Ca2CuO2Br (R-3m) by PET-OMAD-S+D3(BJ) (machine-learned potential) (remark: without LO-TO splitting) → top optical phonon 654 cm-1
BaCu2GeSe4 (I222), +0.75% biaxial strain in the (001) plane by PET-MAD-S 1.6+D3(BJ) (machine-learned potential) → energy relative to the unstrained cell 0.671 meV/atom, mean in-plane stress, positive in tension 0.567 GPa
Rb₂SiP₂ (Ibam) by r²SCAN+D3(BJ) → lowest optical phonon at the zone centre (negative if imaginary) 61.48 cm⁻¹, mean electronic relative permittivity 4.977, long-wavelength refractive index (mean over directions) 2.231
Ga2B2P3Sb (R3m) by DFT (PBEsol) → hole mass (harmonic mean over directions) 0.236 m_e, shear modulus (Hill average) 68.48 GPa, Young's modulus (Hill average) 167.3 GPa, elastic constant C11 193.7 GPa, elastic constant C12 51.73 GPa
PtSnSe (Pca2₁) by r2SCAN meta-GGA → lattice constant a 6.320 Å, lattice constant b 6.336 Å, lattice constant c 6.295 Å, density 10.35 g/cm³, mean distance to the nearest neighbour 2.618 Å
Ga₅PAs₂Sb₂ (Imm2) by DFT (PBEsol) → volume 24.4 Å³/atom
BaCo2Cu (Cm) by HISS (remark: doubtful) → volume 23.8 Å³/atom
CsLaTe₂ (P6₃/mmc) by PET-MAD-S 1.6 (machine-learned potential) → shear modulus (Hill average) 14.04 GPa, Young's modulus (Hill average) 35.14 GPa, elastic constant C11 40.33 GPa, elastic constant C12 14.34 GPa, elastic constant C13 15.52 GPa, elastic constant C33 40.62 GPa
CaPtP (P6₃/mmc) by DFT (PBEsol) → phonon-limited resistivity at 300 K 27.1 μΩ cm
Tl₂ZnGeS₄ (I4̄2m), cell parameters taken from Tl₂CdGeS₄ by GW (G0W0 from HSE06) → computed smallest direct gap 2.037 eV
CaZn₃Se₄ (P4̄3m) by PET-MAD-S 1.6 (machine-learned potential) → volume 25.6 Å³/atom
LiZnN (F-43m) by DFT (PBEsol) (remark: without LO-TO splitting) → top optical phonon 483 cm-1
CaYZn4 (Immm) by DFT (PBEsol) → volume 19.9 Å³/atom
MnPd₂Pb (Fm3̄m), under biaxial strain of +2.4% in the (001) plane by r2SCAN meta-GGA → density of states within about 0.2 eV of the Fermi level 0.457 states/eV per atom, mean Fermi velocity 7.010 10⁵ m/s, spin polarisation near the Fermi level -0.54 %, largest spin moment on one atom 4.387 μB, mean in-plane stress, positive in tension 1.149 GPa
ZrAu₃ (P6₃/mmc) by r²SCAN+SOC → density of states within about 0.2 eV of the Fermi level 0.630 states/eV per atom
Al₅P₃Sb₂ (I4̄m2) by PET-OMat-S (machine-learned potential) → shear modulus (Hill average) 35.96 GPa, Young's modulus (Hill average) 91.22 GPa, elastic constant C11 119.7 GPa, elastic constant C12 28.40 GPa, elastic constant C13 49.32 GPa, elastic constant C33 97.42 GPa
BaSiTe3 (P-1) by DFT (PBEsol) → computed band gap 0.84 eV
Cu₂InGaTe₄ (I4̄) by HSE06 hybrid DFT → computed band gap 1.15 eV; vs experiment: Cu2InGaTe4 (alloy, I-42d): band gap 1.27 eV (film, optical absorption)
Li₂CoSnS₄ (I4̄2m) by DFT (PBEsol) → net moment 0.38 μB/atom
W₂ZnO₄ (Fd3̄m) by HISS → density of states within about 0.4 eV of the Fermi level 0.274 states/eV per atom
BaScB2O6 (R-3) by PBEsol+U → density of states within about 0.2 eV of the Fermi level 0.540 states/eV per atom
stannite-type Cu₂ZnGeTe₄, uniaxial [100] strain of +0.75% by HISS → volume 27.2 Å³/atom
inverse perovskite Sc₃InN, ε = -3% along [111], all other strain components zero by PET-MAD-S 1.6 (machine-learned potential) → energy relative to the unstrained cell 10.36 meV/atom, uniaxial stress, positive in tension -6.497 GPa
Ca3Se2Te (P-3m1) by HSE06 hybrid DFT → elastic constant C13 29.87 GPa, elastic constant C33 80.37 GPa, elastic constant C44 36.77 GPa, Poisson's ratio (Hill average) 0.227, longitudinal speed of sound in a polycrystal 4.715 km/s, transverse speed of sound in a polycrystal 2.801 km/s
Ni2AuAg (Fm-3m) by r²SCAN+SOC → net moment 0.18 μB/atom
Zn₄InGaO₇ (P6₃/mmc), under biaxial strain of -1.2% in the (112̄0) plane by SevenNet-0 (machine-learned potential) → volume 12.2 Å³/atom
SrOs2O6 (P-31m), +0.5% biaxial strain in the (0001) plane by DFT (PBEsol) (remark: without LO-TO splitting) → top optical phonon 657 cm-1
YAgIn5 (P4/mmm) by DFT (PBEsol) → density of states within about 0.2 eV of the Fermi level 0.439 states/eV per atom
AgCNS (Pnnm), under biaxial strain of +0.75% in the (001) plane by r2SCAN meta-GGA → lowest optical phonon at the zone centre (negative if imaginary) 13.31 cm⁻¹
BaSrZn₂O₄ (Pmn2₁) by r2SCAN meta-GGA → mean electronic relative permittivity 4.009, long-wavelength refractive index (mean over directions) 2.002
ZrO2 (P42/nmc), -2% uniaxial strain along [001] by HSE12 → computed smallest direct gap 6.156 eV; vs experiment: ZrO2 (tetragonal, P42/nmc): smallest direct gap 5.87 eV (film, nanostructure, 5 nm layers in Al2O3 nanolaminate, Al2O3 absorption subtracted, optical transmission and reflection)
Ta₃Co₂Rh₃ (Cmmm) by DFT (PBEsol) → energy of formation -0.35 eV/atom